Computed values

gold oxide (AuO) (P4_2/mmc, #131) by rSCAN -> density of states within about 0.2 eV of the Fermi level 0.348 states/eV per atom, mean Fermi velocity 4.381 10⁵ m/s
LaAgOSe (P4/nmm, #129) by DD-RSH-CAM -> computed smallest direct gap 2.617 eV
AlSiTe (R-3m) by r2SCAN+rVV10 -> lowest optical phonon at the zone centre (negative if imaginary) 45.53 cm⁻¹, mean lattice thermal conductivity at 300 K 21.20 W/(m K), lattice thermal conductivity across the c axis at 300 K 30.75 W/(m K), mean lattice thermal conductivity at 300 K with a single isotope of each element 23.68 W/(m K)
Ti2Co intermetallic (I4/mcm, #140) by PET-OMat-S (machine-learned potential) -> volume 14.8 Å³ per atom [measured: Ti2Co (Fd-3m): volume 12.70 Å³/atom (diffraction)]
ZrNb2C (Cmmm) by HSEsol -> computed band gap 0.00 eV
hafnium tungstate (P-3m1, #164) by rVV10 (remark: doubtful: it relaxed to a cell whose proportions differ from the given one's by over 8%) -> volume 16.1 Å³ per atom
Pt3Au intermetallic (P4/mmm, #123) by r²SCAN -> density of states within about 0.2 eV of the Fermi level 1.435 states/eV per atom, mean Fermi velocity 3.299 10⁵ m/s, Drude plasma energy (mean over directions) 6.681 eV, Drude plasma energy (in the basal plane) 6.932 eV, Drude plasma energy (along c) 6.148 eV, resistivity times mean free path, ρλ (mean over directions) 5.974 10⁻¹⁶ Ω m²
Sr2AlAsO6 (Fm-3m, #225) by AFQMC -> cohesive energy 5.399 eV/atom
ZnGe (Cmc21) by LDA -> volume 19.1 Å³ per atom
strontium cadmium iodide (Sr2CdI6) (P-31m, #162), at 1.5 GPa by HSE06+D3 (remark: without LO-TO splitting) -> top optical phonon 148 cm⁻¹
barium radium fluoride (BaRa3F8) (Pm-3m, #221) by GGA-PBEsol -> volume 20.7 Å³ per atom
RbLiO (P4/nmm) by PET-OMat-S (machine-learned potential) -> lowest optical phonon at the zone centre (negative if imaginary) 51.27 cm⁻¹
lead mercury sulfide (Pb5HgS6) (P-3m1, #164) by r²SCAN -> hole mass (harmonic mean over directions) 0.287 m_e
ordered HfSn0.5Ge0.5O4 (Cmm2, #35) by r²SCAN -> computed smallest direct gap 3.225 eV
ordered SrCaMgAs0.5P1.5 (Cm, #8), +0.75% shear strain between [001] and [010] by HSE -> computed smallest direct gap 2.045 eV, energy relative to the unstrained cell 0.174 meV/atom, shear stress 0.295 GPa
niobium zirconium titanium nitride (NbZr3Ti2N6) (P-3m1, #164) by GGA-PBEsol (remark: without LO-TO splitting) -> top optical phonon 559 cm⁻¹